| compound | space group | method | calculated bandgap [eV] | lab value |
|---|---|---|---|---|
| Cu1 F6 Ta1 | I4/m | r²SCAN | 1.3 | - |
| I1 O3 Tl1 | R3m | evGW0 | 4.3 | - |
| Hf3TiO8 | P-43m | r2SCANh | 4.9 | - |
| Cl3 Mg1 Tl1 | Pm-3m | HSE06 | 5.4 | - |
| Ba3 In2 P4 | C2/c | HSE06 | 1.8 | - |
| P1 Re3 S3 | P-1 | r²SCAN | 0.6 | - |
| C2 Cr1 Sc1 | Pmmn | PBE | 0.0 | - |
| Lu2 O4 Pb1 | Cmcm | PBE | 2.4 | - |
| Bi1 K1 Mg1 | P4/nmm | HSE06 | 1.0 | band gap 0.02 eV (single crystal, 5.2 K, scanning tunnelling spectroscopy) |
| Na1 P1 Sn1 | P63mc | HSE06 | 1.0 | band gap 0.95 eV (powder, diffuse reflectance) |
| Hg2 Si1 Te4 | I-42m | HSE06 | 0.5 | - |
| As1 Cs1 Hf1 Mn1 S2 | Cmcm | HSE06 | 0.9 | - |